DFT results

Q: What does PBE give for LuAlO3 (space group Cmcm, orthorhombic)?
A: The V/N is 10.1 Å³/atom.

Task: estimate the r2SCAN+rVV10 result for Cs2NiFe(CN)6 (space group Fm-3m, cubic).
Answer: V/N 16.4 Å³/atom

Task: estimate the r2SCAN+U result for CsV2F7 (space group P2/c, monoclinic).
Answer: V/N 15.4 Å³/atom

Q: What does r2SCAN give for ScTi2Cu2P4 (space group P-3m1, trigonal) (spin-paired calculation)?
A: The V/N is 15.7 Å³/atom.

Task: estimate the r2SCAN+U result for Ni3Mo2O8(SeO3) (space group P-1, triclinic).
Answer: V/N 11.8 Å³/atom
In the lab, Ni3Mo2O8(SeO3) (P-1) shows a volume of 11.78 Å³/atom (293 K, diffraction).

Task: estimate the r2SCAN result for NaVO(PO4) (space group Cmme, orthorhombic).
Answer: V/N 12.8 Å³/atom
As measured, NaVO(PO4) (P21/c) has a volume of 11.10 Å³/atom (293 K, diffraction).

Q: What does r2SCAN+rVV10 give for TiTa2MoP4 (space group Pmm2)?
A: The V/N is 15.1 Å³/atom.

Task: estimate the r2SCAN result for K2NiF4-type Sr2MnO4.
Answer: V/N 12.8 Å³/atom
When it is measured, the volume is 12.80 Å³/atom (diffraction).

Q: What does r2SCAN+U give for BaMnO2 (space group Pna21)?
A: The V/N is 18.1 Å³/atom.

Q: What does r2SCAN give for K2AgCuO4 (space group Immm, orthorhombic)?
A: The V/N is 18.1 Å³/atom.

Q: What does HSE06 give for BaAg2PbS3 (space group R-3m)?
A: The V/N is 25.1 Å³/atom.

Q: What does r2SCAN give for CdBeSiO4 (space group I-4, tetragonal)?
A: The V/N is 11.5 Å³/atom.

Q: What does PBE give for TlFeF4 (space group Ama2, orthorhombic)?
A: The V/N is 21.1 Å³/atom.

Task: estimate the r2SCAN result for ThNi5 (space group P6/mmm, hexagonal).
Answer: V/N 13.7 Å³/atom
Experiment gives it a volume of 14.02 Å³/atom (diffraction).

Q: What does r2SCAN+rVV10 give for Ac4C2Br5 (space group Immm, orthorhombic)?
A: The V/N is 29.6 Å³/atom.

Q: What does r2SCAN give for Re3N (space group P-6m2)?
A: The V/N is 12.2 Å³/atom.

Task: estimate the r2SCAN result for SrAgP (space group P63/mmc, hexagonal).
Answer: V/N 23.3 Å³/atom
When it is measured, the volume is 23.09 Å³/atom (diffraction).

Task: estimate the r2SCAN result for NaNO3 (space group P-1).
Answer: V/N 12.7 Å³/atom
Measurements on NaNO3 (R-3c) find a volume of 12.28 Å³/atom (diffraction).

Task: estimate the r2SCAN+U result for Na2FeO4 (space group Fd-3m, cubic).
Answer: V/N 12.2 Å³/atom

Q: What does r2SCAN give for ScZr4NbAl2 (space group I4/mmm, tetragonal)?
A: The V/N is 20.3 Å³/atom.

Task: estimate the r2SCAN+U result for LiMn4O8 (space group Pm).
Answer: V/N 10.0 Å³/atom
Measurements on LiMn4O8 (P213) find a volume of 10.42 Å³/atom (293 K, diffraction).

Task: estimate the HSE06 result for SrBe2F6 (space group P2).
Answer: V/N 12.8 Å³/atom

Task: estimate the r2SCAN+rVV10 result for LiYCdTe3 (space group R3m, rhombohedral).
Answer: V/N 32.4 Å³/atom

Task: estimate the PBE result for CuMnF4 (space group I4/mcm, tetragonal).
Answer: V/N 11.7 Å³/atom

Q: What does PBE give for CrTiVO6 (space group P42nm)?
A: The V/N is 10.2 Å³/atom.

Task: estimate the r2SCAN result for Sr2FeRuO6 (space group P4/mmm, tetragonal).
Answer: V/N 11.9 Å³/atom

Task: estimate the r2SCAN+rVV10 result for BaBiO2I (space group C2/m, monoclinic).
Answer: V/N 24.6 Å³/atom
When BaBiO2I (Cmcm) is measured, the volume is 24.69 Å³/atom (diffraction).

Q: What does r2SCAN give for NaCoP (space group P4/nmm, tetragonal)?
A: The V/N is 15.7 Å³/atom.

Task: estimate the r2SCAN+U result for Cr2OsO6 (space group P42/mnm, tetragonal).
Answer: V/N 10.1 Å³/atom

Q: What does r2SCANh give for RbNaHfO3 (space group Cmcm, orthorhombic)?
A: The V/N is 17.4 Å³/atom.

Q: What does r2SCAN give for Re4Os3B3 (space group P63mc)?
A: The V/N is 11.8 Å³/atom.

Q: What does r2SCAN give for NiCrSbO6 (space group P42nm)?
A: The V/N is 10.1 Å³/atom.